Calculated properties

[the RPA on the volume (on r²SCAN's orbitals)] Sc3Ge (Cmcm): RPA equilibrium volume = 21.85 Å³ per atom
[the RPA on the volume (on r²SCAN's orbitals)] Zn2Re6Zr3Hf (P3m1): RPA equilibrium volume = 16.80 Å³ per atom
[the RPA on the volume (on r²SCAN's orbitals)] Al4La (I4/mmm): RPA equilibrium volume = 21.21 Å³ per atom
[the RPA on the volume (on r²SCAN's orbitals)] Fr5InTe4 (I222): RPA equilibrium volume = 56.94 Å³ per atom
[the RPA on the volume (on r²SCAN's orbitals)] Ti2KF7 (P2/m): RPA equilibrium volume = 13.29 Å³ per atom
[the RPA on the volume (on r²SCAN's orbitals)] Ir2RuU (P4/mmm): RPA equilibrium volume = 16.17 Å³ per atom
[the RPA on the volume (on r²SCAN's orbitals)] AlGaCo4U4 (P4/m): RPA equilibrium volume = 17.18 Å³ per atom
[the RPA on the volume (on r²SCAN's orbitals)] ThSi (Pnma): RPA equilibrium volume = 24.19 Å³ per atom; vs lab value: volume = 24.08 Å³/atom (diffraction)
[the RPA on the volume (on r²SCAN's orbitals)] Co4Al (I4/m): RPA equilibrium volume = 11.42 Å³ per atom
[the RPA on the volume (on r²SCAN's orbitals)] IrTh3O4H5 (P4/mbm): RPA equilibrium volume = 11.34 Å³ per atom
[the RPA on the volume (on r²SCAN's orbitals)] ZnSO3·5H2O (P1): RPA equilibrium volume = 8.42 Å³ per atom